Within GGA-PBE, SnGe2Si3N8 [Pm] (remark: doubtful: it includes the strain energy of another functional's geometry) is found to have a formation enthalpy of -0.40 eV/atom. Within PBE+D3, AlInGa2S6 [R3] (uniaxial strain ∥ [11-20]: +1.5%) is found to have a CBM effective mass of 0.10 mₑ. Within optB88-vdW, TiSn3S4Te4 [C2/m] is found to have a lowest optical phonon frequency at Γ (imaginary shown as negative) of 13.42 cm^-1. Within GGA-PBE, ZrTi2TaVN5 [Imm2] (uniaxial strain ∥ [001]: -4.5%) is found to have a magnetic moment per atom of 0.13 μB/atom. Ga2PCl [P-6m2] was studied in rev-vdW-DF2, where its formation enthalpy equals -0.32 eV/atom. 4H-Ge [P63/mmc] was studied in PET-OMat-S (machine-learned potential), where its C44 equals 35.81 GPa, its isotropic Poisson ratio (VRH) equals 0.197, its empirically estimated Vickers hardness equals 6.216 GPa, its v_L (polycrystal) equals 4.655 km s⁻¹, its v_t (polycrystal) equals 2.860 km s⁻¹ and its Debye temperature from elastic wave velocities equals 325.9 K. Measurements on Ge (Fd-3m) find a Poisson's ratio of 0.27 (298 K), a microindentation hardness of 7.8 GPa, a longitudinal speed of sound of 5.41 km/s and a transverse speed of sound of 3.18 km/s (298 K, quasi-isotropic). Measurements on Ge (phase not stated) find a Debye temperature of 374 K (low temperature limit). Within r²SCAN, an ultrathin sheet of GeBiSbTe4 (remark: doubtful) is found to have a conduction band minimum below the vacuum level of 4.13 eV. anatase titanium dioxide [I41/amd] (uniaxial strain ∥ [001]: -2.4%) was studied in Buckingham (force field) (remark: without LO-TO splitting), where its highest optical phonon frequency at Γ equals 818 cm^-1. Measurements on unstrained TiO2 (anatase, I41/amd) find a highest zone-centre phonon of 639 cm⁻¹ (powder, Raman). Within GGA-PBEsol, CuAu-I ordered InGaAs2 [P-4m2] is found to have an atomic volume of 25.4 Å³ per atom. B2 cobalt aluminide (+0.5% isotropic strain within the (110) plane) was studied in r²SCAN, where its atomic volume equals 11.3 Å³ per atom. Within rSCAN, hafnium titanate [I-4m2] (strained +0.75% in shear between [110] and [001]) (remark: doubtful) is found to have a directionally averaged hole effective mass (harmonic mean) of 2.622 mₑ. MgSnGe2Sb4 [Cm] (uniaxial strain ∥ [010]: +1.5%) was studied in r²SCAN, where its maximum distance from Mg to its first-shell neighbors equals 3.477 Å and its average strain perpendicular to the loading direction equals -0.307 %. Within GGA-PBE, InSc5N6 [R32] is found to have a v_t (polycrystal) of 3.907 km s⁻¹ and a Debye temperature from elastic wave velocities of 542.4 K. Within GGA-PBE, TaSiC2 [P3m1] is found to have a DOS within ~0.2 eV of E_F of 0.486 states/eV per atom and an average band velocity magnitude at E_F of 3.296 10⁵ m/s. Within WC, WC-type vanadium nitride [P-6m2] is found to have an average band velocity magnitude at E_F of 2.507 10⁵ m/s. InCuO [C2/m] was studied in SevenNet-l3i5 (machine-learned potential), where its formation enthalpy equals -0.49 eV/atom.